With PBEsol, we obtain for Na3AsSe3 in P2_13, no. 198 a formation energy of -0.78 eV/atom.

Calculations on ordered Hf0.5Zr0.5B2 in Immm, no. 71 with PBE yield a formation energy of -1.02 eV/atom.

Calculations on BiSb3Se3Te3 in Cm, no. 8 with r2SCAN+D3(BJ) yield a formation energy of -0.23 eV/atom.

With PBEsol, we obtain for GaIn4Sb4P in Imm2, no. 44 a formation energy of -0.07 eV/atom.

With PBEsol, we obtain for In8SbPAs6 in Cm (remark: doubtful: it includes the strain energy of another functional's geometry) a formation energy of -0.18 eV/atom.

With PET-OMat-S (machine-learned potential), we obtain for AlNiCoFe in P4mm, no. 99 a formation energy of -0.31 eV/atom.

Calculations on GaIn2P3 in P3m1, no. 156 with r²SCAN yield a formation energy of -0.39 eV/atom.

With PET-OMat-S+D3(BJ) (machine-learned potential), we obtain for CdI2-type tin diselenide a formation energy of -0.38 eV/atom. In the lab, it shows a formation enthalpy of -0.43 eV/atom (298 K, thermochemical tables).